Simulation summary

Q: What does DFT (r2SCAN) give for the (100) surface of CoPdSi2 in P21 (13.9 Å film)?
A: The work function is 4.71 eV.

Q: What does hybrid DFT (HSE06) give for MgZnSi2P3N in P1, no. 1?
A: The calculated energy gap is 2.27 eV.

Q: What does DFT (PBEsol) give for the (100) In2SeS surface in Pmn21, no. 31 (8.2-Å-thick slab)?
A: The calculated minimum direct band gap is 1.260 eV.

Task: estimate the SevenNet-l3i5 (machine-learned potential) result for HfTaSe4 in P2/m, no. 10 (remark: doubtful: it includes the strain energy of another functional's geometry).
Answer: formation energy -1.03 eV/atom

Task: estimate the DFT-LDA result for a substitutional Cr impurity at the Ge site (CrGe) in GeSe2 in P-3m1, no. 164 (on 1 of 9 sublattice sites) (remark: doubtful).
Answer: density of electronic states g(E) within roughly 0.4 eV on either side of the Fermi level 0.532 states/eV per atom

Task: estimate the DFT (PBEsol) result for the (110) B1 LuS surface (5.6-Å-thick slab).
Answer: work function 3.15 eV

Q: What does DFT (PBEsol) give for the (100) TaMnGe4 surface in C2/m, no. 12 (16.3-Å-thick slab)?
A: The magnetic moment is 0.23 Bohr magnetons per atom.

Q: What does DFT (PBE) give for MgZn3Se4 in P-43m, no. 215?
A: The density is 4.561 g/cm3, the mean NN distance is 2.503 Å, the length of lattice vector a is 5.802 Å, the mean interatomic distance between zinc and its 4 nearest neighbouring atoms is 2.494 Å and the mean interatomic distance between magnesium and its 4 nearest neighbouring atoms is 2.570 Å.

Q: What does DFT (PBEsol) give for the (0001) beta-Sn3N4 surface in P63/m, no. 176 (8.6-Å-thick slab) (remark: doubtful: the gap is so narrow that the bands may be crossed or inverted)?
A: The calculated minimum direct band gap is 0.047 eV.
In experiments on bulk Sn3N4 (Fd-3m), the band gap is 1.6 eV (powder, soft X-ray absorption and emission spectroscopy).

Task: estimate the DFT (PBEsol) result for V2FeCoPd6Ni6 in I-42m, no. 121.
Answer: density of electronic states g(E) within roughly 0.4 eV on either side of the Fermi level 1.163 states/eV per atom, spin polarisation near the Fermi level -37.27 %, maximum site-projected spin moment 3.069 Bohr magnetons and E_mix (ref. VFePd3Ni3 and VCoPd3Ni3, both P-4m2) 2.368 meV per atom

Q: What does PET-OMAD-S+D3(BJ) (machine-learned potential) give for Bi substituting for Sn (site 2 of 2) in SnO2 in Cmmm (under +1% of biaxial strain in the (110) plane, 1 in 8)?
A: The substitution energy is 2.71 eV.

Q: What does DFT (PBEsol) give for the (11-20) SiSn surface in P63mc, no. 186 (4.2 Å thick hydrogen-passivated film)?
A: The E_vac − E_CBM is 2.78 eV.

Task: estimate the AM05 result for N substituting for O (site 3 of 3) in Hf2Zr3O10 in I4/mmm (10% N) (remark: doubtful: the moment doesn't fit the electron count, so bands are partly filled on this k-mesh).
Answer: total magnetic moment per cell 0.714 Bohr magnetons and maximum site-projected spin moment 0.425 Bohr magnetons

Task: estimate the DFT (PBEsol) result for a substitutional P impurity at the O site (PO) in cubic SrTiO3 (on 1 of 24 sublattice sites).
Answer: average distance from the dopant site to its 2 nearest neighbors 2.225 Å and change in average atomic volume 4.024 %

Task: estimate the DFT (r2SCAN) result for Cd2SnSe3 in P-3m1, no. 164 (remark: doubtful).
Answer: density of electronic states g(E) within roughly 0.4 eV on either side of the Fermi level 0.065 states/eV per atom

Task: estimate the DFT (PBE) result for CeFeCoGe2 in I-4m2, no. 119.
Answer: density of electronic states g(E) within roughly 0.2 eV on either side of the Fermi level 1.036 states/eV per atom